Simulation summary

Compound, Symmetry, System, Theory, Remark, Result, observed
Na2LiF3, P-3m1, -2% biaxial strain in the (0001) plane, HSE06@PBE, -, calculated minimum direct energy gap 8.884 eV, -
ordered GeZr0.5Ti0.5O3, "I4mm, #107", under 5 GPa pressure, GGA-PBEsol, -, relative change in volume ΔV/V0 -6.141 %, -
ordered Ta0.5Nb0.5N, "Imm2, #44", uniaxial [001] strain of +3%, AM05, -, E(ε) − E(0) 15.76 meV per atom; uniaxial stress σ (positive in tension) 15.88 GPa, -
AuBr4Sc, "C2/m, #12", -, LDA, -, V/N 26.5 Å^3/atom, -
Cu3PS4, "Pc, #7", -, GGA-PBEsol, -, V/N 17.4 Å^3/atom, Cu3PS4 (Pmn21): volume = 17.52 Å³/atom (diffraction)
Ag2CuSn, "Pm, #6", uniaxial [010] strain of -1.6%, GGA-PBE, -, d_max from Ag to its first coordination shell 3.333 Å; mean transverse strain ε_trans 0.641 %, -
AsKPb, "P6_3/mmc, #194", -, MACE-MPA-0 (machine-learned potential), -, lowest optical-branch frequency at the BZ center (negative for an imaginary mode) -51.14 1/cm, -
BiCuOSe, "P4/nmm, #129", uniaxial [100] strain of -0.8%, GGA-PBEsol, -, calculated minimum direct energy gap 0.199 eV, -
MnOTe, "Imm2, #44", +2% isotropic strain within the (001) plane, MACE-MPA-0 (machine-learned potential), doubtful, E(ε) − E(0) 0.431 meV per atom; direction-averaged in-plane stress σip (positive for tension) 0.290 GPa, -
Bi3In4Sb, "P-43m, #215", -, SevenNet-l3i5 (machine-learned potential), -, vL (polycrystal) 2.957 km/s; transverse elastic wave velocity in the polycrystal 1.301 km/s; θD from elastic constants 128.6 K, -
FeSb, P63/mmc, -, WC, -, total magnetic moment per atom 0.55 μ_B/atom, -
NaCl-type AsLa, -, uniaxial [110] strain of +1.5%, r²SCAN, -, V/N 30.0 Å^3/atom, unstrained AsLa (Fm-3m): volume = 29.09 Å³/atom (diffraction)
YSb, F-43m, -, GGA-PBEsol, -, bulk elastic modulus 40 GPa, "YSb (NaCl type, Fm-3m): bulk modulus = 66 GPa"
α-HNaO, -, -, r²SCAN, -, conduction-band effective mass 0.50 m_e, -
AgMo, "Cmmm, #65", uniaxial [001] strain of -1%, LDA, -, density of states N(E) averaged over approximately EF ± 0.2 eV 0.728 states/eV per atom; E(ε) − E(0) 1.202 meV per atom; uniaxial stress σ (positive in tension) -1.012 GPa, -
CuRhTi2, "P4/mmm, #123", -, GGA-PBEsol, -, density 7.653 g/cm³; average distance from each atom to its closest neighbor 2.637 Å; cell parameter a 3.003 Å; c 6.310 Å; mean distance d_avg of the 8 nearest atoms from the Rh site 2.662 Å, -
AgW2, "Cmmm, #65", -, PET-MAD-S 1.6 (machine-learned potential), doubtful: it relaxed to a cell whose proportions differ from the given one's by over 8%, V/N 16.3 Å^3/atom, -
Co3Cu3Cd2N2, P-4m2, -, GGA-PBE, -, cell parameter a 3.898 Å; c 7.856 Å; density 8.629 g/cm³; average distance from each atom to its closest neighbor 2.101 Å; minimum first-shell coordination distance d_min of Co 1.896 Å; d_max from Co to its first coordination shell 1.949 Å, -
Ge2HfO8Si, "Pm, #6", -, GGA-PBEsol, -, V/N 9.8 Å^3/atom, -
S2W, "P6_3/mmc, #194", -1% isotropic strain within the (0001) plane, rSCAN, -, calculated minimum direct energy gap 2.053 eV, "unstrained S2W (P63/mmc): smallest direct gap = 1.98 eV (300 K, A exciton transition energy, exciton binding not added)"
cubic BaO3Zr, -, +1.6% isotropic strain within the (110) plane, PET-OMAD-S (machine-learned potential), -, V/N 14.9 Å^3/atom, unstrained BaO3Zr (Pm-3m): volume = 14.73 Å³/atom (diffraction)
ordered Hg0.5Mg0.5Se, "P3m1, #156", ordered P3m1 structure with 12% unlike-atom pairs, MS2, doubtful: it includes the strain energy of another functional's geometry, formation energy from the elements -0.76 eV per atom, -
bcc Ag, -, -, rSCAN, -, density of states N(E) averaged over approximately EF ± 0.2 eV 0.271 states/eV per atom; Fermi velocity averaged over the Fermi surface 14.38 10⁵ m/s; elastic stiffness c11 96.55 GPa; elastic stiffness c12 106.2 GPa; elastic stiffness c44 58.60 GPa, -
AlCuN2Rb, "P-4m2, #115", "under biaxial strain of +1% in the (001) plane, other dimensions fixed", GGA-PBE, -, density of states N(E) averaged over approximately EF ± 0.2 eV 0.537 states/eV per atom; spin polarization near EF 24.47 %; largest atomic spin magnetic moment 0.242 μB; E(ε) − E(0) 1.109 meV per atom, -